First-principles data

formula; symmetry; case; method; mean atomic volume [A^3/atom]; experiment
rhombohedral SrCdSnGeO6; R3; -; HSE; 12.9; -
orthorhombic AgBiO2; Aem2; -; optB86b-vdW; 16.6; -
orthorhombic TiTe5; Cmcm; -; r²SCAN+D4; 32.3; -
monoclinic Na2SeO3 (sodium selenite); P21/c; -; r²SCAN+rVV10; 13.4; volume = 14.03 Å³/atom (293 K, diffraction)
tetragonal Y2BiTe2; P4/nmm; -; r²SCAN+rVV10; 29.8; -
hexagonal SrNd3Te4; P63mc; -; r²SCAN; 33.4; -
monoclinic Cs6SCl; C2/m; -; vdW-DF3-opt2; 68.9; -
orthorhombic Nb3SiC; Cmcm; -; r²SCAN; 14.4; -
chalcopyrite BeGeP2; -; -; r²SCAN; 17.5; -
HfTa5Al2; P-4m2; -; r²SCAN; 17.8; -
ScSe5; Cmcm; -; r²SCAN+rVV10; 25.7; -
hexagonal Cu2Re3O9; P6/mmm; -; r²SCAN; 13.4; -
tetragonal Ti5Si3 (pentatitanium trisilicide); I4/mcm; -; GGA-PBEsol; 14.8; Ti5Si3 (P63/mcm): volume = 15.57 Å³/atom (diffraction)
cubic PdSbAs; P213; -; r²SCAN+rVV10; 20.4; -
orthorhombic ZnGeSe3; C222; -; r²SCAN+rVV10; 24.4; -
ZnIn2TeS3; P2/m; -; r²SCAN+rVV10; 25.4; -
monoclinic Ga2Al2Hf3Sn2O16; C2/m; -; r²SCAN; 11.8; -
Sn2O; Imma; -; r²SCAN; 33.4; -
cubic SbP (antimony phosphide); Fm-3m; -; r²SCAN; 22.0; -
sinoite (disilicon dinitride oxide); -; -; r²SCAN; 11.9; volume = 11.76 Å³/atom (diffraction)
cubic ZnGa3; Pm-3m; -; GGA-PBEsol; 16.8; -
monoclinic La2(SeO3)3 (lanthanum selenite); Cc; -; r²SCAN; 15.5; La2(SeO3)3 (Pnma): volume = 15.13 Å³/atom (300 K, diffraction)
monoclinic Ge3As2P; C2/m; -; rev-vdW-DF2; 22.8; -
monoclinic Cu2NiGeO4; C2/m; -; HSE; 10.9; -
Ga3AsS3; P63mc; -; r²SCAN+rVV10; 21.8; -
hexagonal MoBO3; P-62c; -; r²SCAN; 10.2; -
tetragonal LiThRh2; P4/mmm; -; GGA-PBEsol; 16.8; -
triclinic Bi3Mg2Ta3O14; P1; -; r²SCAN; 13.4; -
monoclinic Sr2PaP3; C2/m; no spin; r²SCAN+rVV10; 26.6; -
triclinic iron vanadate; -; -; r²SCAN+U; 13.0; volume = 12.85 Å³/atom (diffraction)
Li4CoH4; I4/m; -; r²SCAN; 8.2; -
orthorhombic Li3MgZrNb3W4O24; Pmm2; -; r²SCAN; 11.4; -